{"formula": "In₃PAs₂", "sg": "I-4m2, tetragonal", "xc": "HSE06", "average volume per atom [Å^3/atom]": 27.5}
{"formula": "Hg₄SrAs₂ (mercury strontium arsenide)", "sg": "R-3m, rhombohedral", "xc": "PET-MAD-S 1.6 (machine-learned potential)", "average volume per atom [Å^3/atom]": 25.3}
{"formula": "Ta-Ni compound Ta₇Ni₆", "sg": "R-3m, rhombohedral", "xc": "EAM (force field)", "average volume per atom [Å^3/atom]": 14.2}
{"formula": "ordered Hf₀.₅Zr₀.₅O₂", "sg": "Pmmn, orthorhombic", "xc": "r2SCAN", "average volume per atom [Å^3/atom]": 11.1}
{"formula": "RbLiCrO₄ (rubidium lithium chromium oxide)", "sg": "P6₃, hexagonal", "xc": "PBEsol", "average volume per atom [Å^3/atom]": 16.3, "experimental value": "volume 16.89 Å³/atom (diffraction)"}
{"formula": "Ta-Co compound Ta₁₅Co", "sg": "Cmmm, orthorhombic", "xc": "SevenNet-0 (machine-learned potential)", "average volume per atom [Å^3/atom]": 17.8}
{"formula": "AsCl₃", "sg": "R-3, rhombohedral", "case": "at 2 GPa", "xc": "r2SCAN+D3(BJ)", "average volume per atom [Å^3/atom]": 25.1}
{"formula": "Fe-Ga-Al compound FeGaAl", "sg": "I4mm, tetragonal", "xc": "r2SCAN", "average volume per atom [Å^3/atom]": 12.5}